Compound & Symmetry & System & experiment & Theory & Remark & Result \\
\hline
SnSi5 & Imm2 & - & - & PET-OMAD-S (machine-learned potential) & without LO-TO splitting & ω$_{max}$(Γ) 487 cm-1 \\
2H delafossite CuGaO$_{2}$ & - & - & CuGaO2 (R-3m): volume 11.32 Å³/atom (diffraction) & mBEEF & - & volume 11 Å³/atom \\
Zr2VMn & R-3m & - & - & PBEsol & - & net magnetic moment μ 0.0 μB/atom \\
AuBr$_{3}$ & P$\bar{1}$ & at 3 GPa & - & HSE06+D3 & - & computed VBM–CBM gap 1.5 eV \\